Calculated properties

Q: What does PET-MAD-S 1.6 (machine-learned potential) give for monoclinic CaInBi2 in C2/m, monoclinic?
A: The volume is 29 Å³/atom.

Q: What does LDA give for tetragonal Hf4PtPd in P4/mmm, tetragonal?
A: The volume is 18 Å³/atom.

Q: What does GFN1-xTB (tight binding) give for trigonal Sn2Ge9Pb in P3m1, trigonal?
A: The volume is 27 Å³/atom.

Q: What does WC give for cubic Ir2ZnGa in Fm-3m, cubic?
A: The volume is 14 Å³/atom.

Q: What does r²SCAN give for orthorhombic Sc2Ni8AlIn in Immm, orthorhombic?
A: The volume is 14 Å³/atom.

Task: estimate the PBEsol result for Hf2V3Co in R-3m (+1% uniaxial strain along [11-20]).
Answer: volume 15 Å³/atom

Task: estimate the r²SCAN result for Ga3AlPSb3 in Amm2.
Answer: volume 27 Å³/atom

Q: What does r²SCAN-L give for tetragonal Ti4RhCu3 in P4mm, tetragonal?
A: The volume is 15 Å³/atom.

Q: What does SevenNet-l3i5 (machine-learned potential) give for tetragonal YCo2P2 in I4/mmm, tetragonal?
A: The volume is 14 Å³/atom.

Task: estimate the TPSS result for tetragonal MgSc3Ag2 in P4/mmm, tetragonal.
Answer: volume 21 Å³/atom

Task: estimate the PBEsol result for tetragonal LuCoIrGe2 in I-4m2, tetragonal (+0.75% biaxial strain parallel to (001)).
Answer: volume 16 Å³/atom

Task: estimate the PBEsol result for HgO2 in Pa-3.
Answer: volume 14 Å³/atom
Experimentally, HgO2 (Pbca) has a volume of 14.62 Å³/atom (diffraction).

Q: What does MACE-MPA-0 (machine-learned potential) give for ZrGeO4 in C2221?
A: The volume is 26 Å³/atom.
Experimentally, ZrGeO4 (I41/a) has a volume of 10.41 Å³/atom (diffraction).

Q: What does TM give for trigonal CTiV in P-3m1, trigonal (m/n superlattice, m = 4, n = 4) (remark: doubtful: the cell isn't fully relaxed)?
A: The volume is 12 Å³/atom.

Q: What does r²SCAN+SOC give for orthorhombic Al5N4P in Imm2, orthorhombic?
A: The volume is 12 Å³/atom.

Q: What does PBEsol+D3 give for NaH2I in P21/m?
A: The volume is 22 Å³/atom.